First-principles data

V (Im$\bar{3}$m, no. 229) by DFT-PBEsol -> lattice constant a 2.959 Å, density 6.528 g/cm³, mean distance to the nearest neighbour 2.563 Å, mean distance from V to its 8 nearest neighbours 2.563 Å; vs experiment: a = 3.02 Å (cubic), density 6110 kg/m³, or 6.11 g/cm³ (bcc, 292 K)
ScCd3, (0001) film, about 10 Å thick by DFT-PBEsol -> lattice constant a 6.281 Å, mean distance to the nearest neighbour 2.997 Å, height between the outermost atoms 7.388 Å
orthorhombic WP by DFT-PBE -> lattice constant a 5.755 Å, lattice constant b 3.270 Å, lattice constant c 6.251 Å; vs experiment: a = 5.722, b = 3.243, c = 6.211 Å (MnP-type orthorhombic, 300 K, Pnma setting, powder X-ray diffraction, on the paper's own axes)
Zn$_{2}$PI (R3m, no. 160), point defect Si$_{P}$, sublattice concentration 1/7 by DFT-PBEsol -> lattice constant a 4.030 Å, lattice constant c 21.57 Å, mean distance from the doped site to its 4 nearest neighbours 2.352 Å, change in volume per atom 0.815 %
MgBC (P$\bar{6}$m2, no. 187), point defect Cl$_{B}$, 8.33% Cl substitution by DFT-PBEsol -> lattice constant a 2.932 Å, lattice constant c 3.650 Å, mean distance from the doped site to its 3 nearest neighbours 2.189 Å, change in volume per atom 5.471 %
delafossite PtCoO$_{2}$, point defect Cu$_{Co}$, 14.3% Cu substitution by DFT-PBEsol -> lattice constant a 2.816 Å, lattice constant c 17.81 Å, mean distance from the doped site to its 6 nearest neighbours 1.966 Å, change in volume per atom 1.009 %
SnPtS2Se2 (P3m1) by r²SCAN+D3(BJ) -> lattice constant a 3.683 Å, lattice constant c 11.37 Å
SnSSe, 2D form by DFT-PBE -> lattice constant a 3.785 Å, mean distance to the nearest neighbour 2.657 Å, height between the outermost atoms 3.073 Å, mean distance from Sn to its 6 nearest neighbours 2.672 Å
PdPtTe$_{2}$ (R3m, no. 160), point defect As$_{Te}$ (next to 3 Pt), 12.5% As substitution by rev-vdW-DF2 -> lattice constant a 3.969 Å, lattice constant c 19.84 Å, mean distance from the doped site to its 3 nearest neighbours 2.461 Å, change in volume per atom -1.935 %
Hf$_{3}$W$_{3}$C$_{5}$ (Cm, no. 8) by DFT-PBEsol -> lattice constant a 5.438 Å, lattice constant b 9.409 Å, lattice constant c 5.463 Å, β of the conventional cell 109.5 °
Al$_{2}$NP (P3m1, no. 156), point defect O$_{N}$, sublattice concentration 1/9 by DFT (LDA) -> lattice constant a 3.474 Å, lattice constant c 5.680 Å, mean distance from the doped site to its 4 nearest neighbours 2.157 Å, change in volume per atom 1.679 %
Pt$_{4}$NiSi$_{5}$ (P3m1, no. 156), point defect Al$_{Si}$ (site 2 of 5), 6.67% Al substitution by DFT-PBE -> lattice constant a 3.784 Å, lattice constant c 12.98 Å, mean distance from the doped site to its 7 nearest neighbours 2.591 Å, change in volume per atom 0.145 %
Zn$_{8}$S$_{7}$Se (P3m1, no. 156), point defect P$_{S}$ (site 6 of 7), sublattice concentration 1/21 by DFT (LDA) -> lattice constant a 3.765 Å, lattice constant c 24.79 Å, mean distance from the doped site to its 4 nearest neighbours 2.270 Å, change in volume per atom -0.027 %
Ta2TiCN2 (Pm), B substituting for C, 16.7% B by DFT-r2SCAN -> lattice constant a 5.078 Å, lattice constant b 2.905 Å, lattice constant c 5.274 Å, mean distance from the doped site to its 5 nearest neighbours 2.227 Å, change in volume per atom 0.633 %
RuNi (R$\bar{3}$m, no. 166) by DFT-r2SCAN -> lattice constant a 2.601 Å, lattice constant c 12.50 Å, density 10.87 g/cm³, mean distance to the nearest neighbour 2.568 Å, shortest distance between two atoms 2.568 Å
Ge$_{2}$SiN$_{4}$ (Pm, no. 6) by DFT-PBEsol -> lattice constant a 7.908 Å, lattice constant b 3.024 Å, lattice constant c 7.913 Å, density 4.646 g/cm³, mean distance to the nearest neighbour 1.786 Å, β of the conventional cell 120.0 °
Bi$_{2}$Sb$_{2}$SeTe$_{5}$ (Pm, no. 6) by r²SCAN+D3(BJ) -> lattice constant a 7.459 Å, lattice constant b 4.304 Å, lattice constant c 10.55 Å, density 6.938 g/cm³, mean distance to the nearest neighbour 2.945 Å, β of the conventional cell 103.2 °
RuAs4 (P21/c) by DFT-r2SCAN -> lattice constant a 5.050 Å, lattice constant b 5.048 Å, lattice constant c 7.514 Å, density 7.051 g/cm³, mean distance to the nearest neighbour 2.425 Å, β of the conventional cell 99.77 °
Sn$_{3}$PbTe$_{4}$ (Pm$\bar{3}$m, no. 221), point defect Sb$_{Te}$ (next to 6 Sn), sublattice concentration 1/16 by DFT-PBE -> lattice constant a 6.432 Å, mean distance from the doped site to its 6 nearest neighbours 3.140 Å, change in volume per atom -1.151 %
InAs by DFT-PBE -> lattice constant a 6.190 Å, density 5.312 g/cm³, mean distance to the nearest neighbour 2.681 Å, mean distance from As to its 4 nearest neighbours 2.681 Å; vs experiment: a = 6.05 Å (single crystal, 300 K), density 5.66 g/cm³ (given as specific gravity)
CsCl-type FeRh, point defect Mn$_{Fe}$, 12.5% Mn substitution by DFT-PBE -> lattice constant a 3.019 Å, mean distance from the doped site to its 8 nearest neighbours 2.630 Å, change in volume per atom 0.730 %
Hf$_{2}$S$_{2}$SeTe (Pm, no. 6) by r²SCAN+D3(BJ) -> lattice constant a 6.274 Å, lattice constant b 3.735 Å, lattice constant c 6.464 Å, density 6.881 g/cm³, mean distance to the nearest neighbour 2.610 Å, β of the conventional cell 90.30 °
CoAgAl$_{2}$ (P4/mmm, no. 123), point defect Cu$_{Ag}$, at a (001) biaxial strain of -3% (ordered structure's axes), site fraction 1/8 by DFT-PBEsol -> lattice constant a 2.764 Å, lattice constant c 6.956 Å, mean distance from the doped site to its 12 nearest neighbours 2.765 Å, change in volume per atom -1.205 %
Na3In (I4/mmm) by DFT-PBEsol -> lattice constant a 4.822 Å, lattice constant c 9.796 Å, density 2.680 g/cm³, mean distance to the nearest neighbour 3.410 Å, shortest distance between two atoms 3.410 Å
marcasite-type FeSe$_{2}$ (Pnnm, no. 58) by DFT-PBEsol -> lattice constant a 4.721 Å, lattice constant b 5.687 Å, lattice constant c 3.545 Å; vs experiment: a = 4.8, b = 5.782, c = 3.583 Å (diffraction, on the paper's own axes)
GaB$_{5}$As$_{6}$ (Pmm2, no. 25), point defect Pb$_{B}$ (site 3 of 3), sublattice concentration 1/10 by DFT-r2SCAN -> lattice constant a 3.551 Å, lattice constant b 10.81 Å, lattice constant c 5.072 Å, mean distance from the doped site to its 4 nearest neighbours 2.614 Å, change in volume per atom 8.011 %
Ni$_{2}$SeS (P3m1, no. 156), point defect B$_{S}$, sublattice concentration 1/9 by DFT-PBEsol -> lattice constant a 3.484 Å, lattice constant c 5.167 Å, mean distance from the doped site to its 6 nearest neighbours 2.001 Å, change in volume per atom -1.297 %
marcasite RuP$_{2}$ by DFT-PBEsol -> lattice constant a 5.102 Å, lattice constant b 5.869 Å, lattice constant c 2.862 Å, density 6.318 g/cm³, mean distance to the nearest neighbour 2.270 Å, shortest distance between two atoms 2.238 Å; vs experiment: a = 5.117, b = 5.891, c = 2.871 Å (diffraction, on the paper's own axes), density 6.261 g/cm³ (x-ray)
In3BiAlSb3 (R3m) by DFT-PBE -> lattice constant a 4.655 Å, lattice constant c 45.67 Å
cubic SiAs$_{2}$ by DFT-PBE -> lattice constant a 6.110 Å; vs experiment: a = 6.023 Å (diffraction)
Na$_{2}$PdC$_{2}$ (P$\bar{3}$m1, no. 164) by DFT-r2SCAN -> lattice constant a 4.432 Å, lattice constant c 5.244 Å; vs experiment: a = 4.464 Å (powder diffraction)
rock-salt CdS (Fm-3m), Ag substituting for Cd, 1 in 16 by DFT-PBEsol -> lattice constant a 5.393 Å, mean distance from the doped site to its 6 nearest neighbours 2.697 Å, change in volume per atom -0.653 %